Calculated properties

Q: What does PBE0 give for scandium bismuth iron oxide (ScBi2FeO6) (R3)?
A: The computed VBM–CBM gap is 4.11 eV.

Q: What does GLLB-SC give for cadmium mercury zinc telluride (Cd4HgZnTe6) (Cm) (at 4 GPa)?
A: The computed VBM–CBM gap is 1.19 eV.

Q: What does PBE0 give for WCr3O12 (Pm) (+3% biaxial strain in the (001) plane)?
A: The computed VBM–CBM gap is 2.89 eV.

Task: estimate the LDA result for AuCuSn2 (P-3m1) (+3% uniaxial strain along [1-100]).
Answer: computed VBM–CBM gap 0.00 eV

Task: estimate the MS2 result for ordered Cd0.1Zn0.9 (Amm2) (+1.5% biaxial strain in the (001) plane).
Answer: computed VBM–CBM gap 0.00 eV

Task: estimate the HSE06@PBE result for ordered Ge0.2Si0.8C (Cm) (+3% uniaxial strain along [010], other dimensions held).
Answer: computed VBM–CBM gap 2.19 eV

Q: What does HSEsol give for indium gallium zinc oxide (InGaZnO4) (R3m) (+1% biaxial strain in the (0001) plane)?
A: The computed VBM–CBM gap is 2.87 eV.
Measurements on unstrained InGaZnO4 (R-3m) find a band gap of 3.27 eV (powder, optical gap).

Q: What does GGA-PBE give for lithium copper hydride (LiCuH2) (P4/mmm)?
A: The computed VBM–CBM gap is 0.00 eV.

Q: What does PBE+D3(BJ) give for Se (Pbam)?
A: The computed VBM–CBM gap is 0.00 eV.
In experiments on Se (grey (trigonal), P3121), the band gap is 1.8 eV.

Task: estimate the r²SCAN result for Ge3C (C2/m) (+2% biaxial strain in the (010) plane, other dimensions held).
Answer: computed VBM–CBM gap 0.00 eV

Task: estimate the HSE06@PBE result for Al5In2BN8 (P3m1).
Answer: computed VBM–CBM gap 2.06 eV

Task: estimate the r2SCAN+rVV10 result for ordered Ta0.5Nb0.5P (Imm2) (Imm2 order with 17% unlike pairs).
Answer: computed VBM–CBM gap 0.00 eV